Calculated properties

| crystal | symmetry | system | observed | method | remark | result |
|---|---|---|---|---|---|---|
| VTaNbC3 | P3m1 | neutral C interstitial, 24-atom cell, from the pure elements | - | PBEsol | - | energy of formation 3.3 eV |
| ScAgO2 | P63/mmc | neutral Ag-on-Sc antisite, 32-atom cell | undoped ScAgO2 (R-3m): optical gap 3.8 eV (powder, diffuse reflectance) | HSEsol | - | calculated maximum bandgap in the neighbourhood of the Fermi energy 2.128 eV; calculated E_LUMO − E_HOMO 0.000 eV |
| LiIr | P-6m2 | Pt at the Ir position, 1 in 18 | - | PBEsol | - | density of states N(E) averaged over approximately EF ± 0.4 eV 0.586 states/eV per atom |
| kesterite Cu2ZnSnS4 | - | In at the Sn position, 1 in 4 | - | PET-MAD-S 1.6 (machine-learned potential) | - | substitution energy -0.7 eV |
| Y2InGaAl2N6 | P1 | - | - | optB88-vdW | - | atomic volume 14 Å3/atom |
| ScInGaAlO6 | Cm | - | - | MACE-MPA-0 (machine-learned potential) | - | Debye temperature from elastic constants 339.8 K |
| BaAu2 | P6/mmm | neutral Ba vacancy, 36-atom cell | - | LDA | - | density of states N(E) averaged over approximately EF ± 0.4 eV 0.280 states/eV per atom |
| InSb | Pmmn | (010) surface, 6.1 Å film | - | PET-MAD-S 1.6 (machine-learned potential) | doubtful | E_surf 0.3 J/m2 |